Computed values

Cs3HfIBr6 [P4/mbm]
functional: r2SCAN+rVV10
total magnetic moment per atom: 0.00 Bohr magnetons per atom

defect stannite mercury gallium sulfide
functional: DFT-r2SCAN
total magnetic moment per atom: 0.00 Bohr magnetons per atom

Ca₂AlV₂O₉ [P2₁/m]
functional: r2SCAN+U
remark: the magnetic order is undecided
total magnetic moment per atom: 0.00 Bohr magnetons per atom

AlCr3O6 [R-3]
functional: DFT-r2SCAN
total magnetic moment per atom: 0.00 Bohr magnetons per atom

Sr₄Ca₃Cd₄Sb₄Te₅ [R3̄m]
functional: r2SCAN+rVV10
total magnetic moment per atom: 0.00 Bohr magnetons per atom

dilithium cuprate (Li₂CuO₂) [Immm]
functional: r2SCAN+U+rVV10
total magnetic moment per atom: 0.00 Bohr magnetons per atom
experiment: saturation moment per atom = 0.198 μB (single crystal, in a saturating field, 1.45 K, pulsed-field magnetization to 60 T)

Lu₈O₁₁ [P1]
functional: DFT-r2SCAN
total magnetic moment per atom: 0.00 Bohr magnetons per atom

NaCu₂O₄ [P2/c]
functional: DFT-r2SCAN
total magnetic moment per atom: 0.00 Bohr magnetons per atom

(NF4)(AsF6) [P4/n]
functional: rev-vdW-DF2
total magnetic moment per atom: 0.00 Bohr magnetons per atom

Ti₇F₂₇ [P1]
functional: r2SCAN+U+rVV10
remark: the magnetic order is undecided
total magnetic moment per atom: 0.03 Bohr magnetons per atom

BaHfAlP3 [Cmcm]
functional: r2SCANh
total magnetic moment per atom: 0.00 Bohr magnetons per atom

InAs₃O₉ [P6₃/m]
functional: DFT-r2SCAN
total magnetic moment per atom: 0.00 Bohr magnetons per atom